With HSE06, we obtain for an arsenic substitutional on phosphorus in Ga₃NP₂ (Imm2) (on 1 of 10 sublattice sites) a calculated widest gap near the Fermi level of 1.046 eV and a calculated gap between filled and empty levels of 1.046 eV.
With r²SCAN, we obtain for a neutral Li interstitial in Rb2NaInF6 (Fm-3m) (30-atom cell) (remark: doubtful: a missing or small moment may come from starting with too little spin, or none) a calculated widest gap near the Fermi level of 5.355 eV and a calculated gap between filled and empty levels of 0.000 eV.
Calculations on the zinc tantalum oxide Zn₃Ta₂O₈ (C2/c) with GW (G0W0@r2SCAN) yield a calculated widest gap near the Fermi level of 5.481 eV and a calculated gap between filled and empty levels of 5.481 eV. In experiments on Zn3Ta2O8 (C2/c), the band gap is 4.5 eV (powder, UV-Vis diffuse reflectance).
Calculations on a neutral calcium-site vacancy in Ca₂NH (Fd3̄m) (supercell of 32 atoms) with PBEsol0 (remark: doubtful) yield a calculated widest gap near the Fermi level of 1.302 eV.
With HSE06, we obtain for RhSbO₄ (I4₁md) a calculated widest gap near the Fermi level of 1.984 eV and a calculated gap between filled and empty levels of 1.984 eV.
Calculations on a bromine substitutional on oxygen (site 3 of 9) in copper molybdenum oxide Cu₃Mo₂O₉ (P1̄) (on 1 of 18 sublattice sites) with HSE06 yield a calculated widest gap near the Fermi level of 2.234 eV, a calculated gap between filled and empty levels of 0.410 eV, a net spin moment of the cell of 5 μB and a largest spin moment on one atom of 0.758 μB.
With HSE06, we obtain for a neutral thallium-site vacancy (site 2 of 2) in sodium thallium bromide NaTl₃Br₄ (Cmmm) (supercell of 32 atoms) (remark: doubtful: the k-mesh, or the interpolation on it, may be too coarse) a calculated widest gap near the Fermi level of 2.940 eV.
Calculations on Sc substituting for Ca in SrCaNI (R3m) (1 in 7) with SOGGA11 yield a calculated widest gap near the Fermi level of 2.191 eV and a calculated gap between filled and empty levels of 0.000 eV.
Calculations on a neutral In interstitial in Fr2NaInBr6 (Fm-3m) (30-atom cell) with HSE06 yield a calculated widest gap near the Fermi level of 1.323 eV and a calculated gap between filled and empty levels of 0.000 eV.
With r²SCAN, we obtain for As substituting for Sn in antiperovskite Sr3SnO (Pm-3m) (25% As) a calculated widest gap near the Fermi level of 0.231 eV and a calculated gap between filled and empty levels of 0.000 eV.
With r²SCAN, we obtain for a fluorine substitutional on oxygen (site 2 of 5) in GSO (Gd₂SiO₅) (on 1 of 20 sublattice sites) a calculated widest gap near the Fermi level of 4.933 eV and a calculated gap between filled and empty levels of 0.000 eV. Experiment gives undoped Gd2SiO5 (monoclinic, P21/c) a band gap of 5.95 eV (single crystal).
Calculations on Ni substituting for Fe in VFeF6 (R-3) (1 in 4) with HSE06 (remark: doubtful) yield a calculated widest gap near the Fermi level of 1.284 eV.
With MS-B86bl, we obtain for a strontium substitutional on rubidium in rubidium platinum hydride Rb₂PtH₆ (Fm3̄m) (on 1 of 16 sublattice sites) (remark: doubtful: the moment doesn't fit the electron count, so bands are partly filled on this k-mesh) a calculated widest gap near the Fermi level of 4.330 eV and a calculated gap between filled and empty levels of 0.000 eV.
Calculations on a neutral calcium-site vacancy in Ca₂FeSbO₆ (P2₁/c) (supercell of 40 atoms) with r2SCAN+rVV10 (remark: not the ground state; doubtful) yield a calculated widest gap near the Fermi level of 0.406 eV.
With HSE06, we obtain for a neutral lead-site vacancy (site 2 of 5) in Pb₅Sn₃SeTe₇ (Cm) (supercell of 48 atoms) a calculated widest gap near the Fermi level of 0.803 eV and a calculated gap between filled and empty levels of 0.000 eV.
Calculations on Mn substituting for Cu in Y3CuGeSe7 (P63) (1 in 4) with DD-r2SCANH yield a calculated widest gap near the Fermi level of 1.401 eV, a net spin moment of the cell of 6 μB and a largest spin moment on one atom of 4.428 μB.